Computed values

* scheelite-type LuVO4 in I41/a: r2SCAN+rVV10 calculated smallest direct gap 3.058 eV [expt.: LuVO4 (I41/amd): band gap 3.8 eV (single crystal)]
* Au2Pb in Fd-3m, -1.5% biaxial strain parallel to (001): GGA-PBEsol volume 20.8 Å³/atom [expt.: unstrained Au2Pb (Fd-3m): volume 20.75 Å³/atom (diffraction)]